Simulation summary

NiSi2AsP2 (space group Imm2)
functional: GGA-PBEsol
volume per atom: 18 Å³ per atom

Tl₂PtAs₂S₆ (space group P-3, #147)
functional: rev-vdW-DF2
volume per atom: 24 Å³ per atom

Re₂Be (space group P6₃/mmc, #194)
functional: r2SCAN meta-GGA
volume per atom: 13 Å³ per atom

Sc2CN (space group R-3m)
functional: r2SCAN meta-GGA
volume per atom: 12 Å³ per atom

BaAcPdAg (space group Amm2, #38)
functional: r2SCAN meta-GGA
volume per atom: 32 Å³ per atom

Si₂As₆O₇ (space group R-3, #148)
functional: r2SCAN meta-GGA
volume per atom: 23 Å³ per atom

Ca2Pd (space group Pnma)
functional: r2SCAN meta-GGA
volume per atom: 27 Å³ per atom

K₂SnGeH₆ (space group Pm, #6)
functional: r2SCAN+rVV10
volume per atom: 17 Å³ per atom

Y₂HgGe₂ (space group P4/mbm, #127)
functional: r2SCAN meta-GGA
volume per atom: 22 Å³ per atom

Ba₂Ge₃AsF₂ (space group P4mm, #99)
functional: GGA-PBEsol
volume per atom: 22 Å³ per atom

RbCuSe (space group P4/nmm)
functional: r2SCAN meta-GGA
volume per atom: 25 Å³ per atom

BaPtCdIn2 (space group I4mm)
functional: r2SCAN meta-GGA
volume per atom: 27 Å³ per atom

H₂B₂P₂O₇ (space group P2₁2₁2, #18)
functional: r2SCAN meta-GGA
volume per atom: 11 Å³ per atom

Zr₂Pt₂InSb (space group P-4m2, #115)
functional: r2SCAN meta-GGA
volume per atom: 22 Å³ per atom

Zr₃O (space group P6₃22, #182)
functional: r2SCAN+rVV10
volume per atom: 18 Å³ per atom
experiment: Zr3O (R-3c): volume 17.83 Å³/atom (diffraction)

Ho₃BiO₃ (space group C2/m, #12)
functional: r2SCAN meta-GGA
volume per atom: 18 Å³ per atom